hexagonal ReTiSe4 (space group P-6m2) by revPBE (remark: doubtful: it includes the strain energy of another functional's geometry) -> formation energy -0.47 eV per atom
cubic BaH2 (barium dihydride) (space group Fm-3m) by PBE+D3(BJ) (remark: doubtful: it includes the strain energy of another functional's geometry) -> formation energy -0.52 eV per atom; vs expt.: BaH2 (Pnma): formation enthalpy = -190.1 kJ/mol (298.15 K, direct hydrogenation calorimetry of Ba)
monoclinic Sn3TiS8 (space group Pm) by vdW-DF-cx (remark: doubtful: it includes the strain energy of another functional's geometry) -> formation energy -0.75 eV per atom
4H-carborundum, relaxed from P63mc polymorph 1 by PBEsol -> formation energy -0.27 eV per atom; vs expt.: formation enthalpy = -66.6 kJ/mol (4H)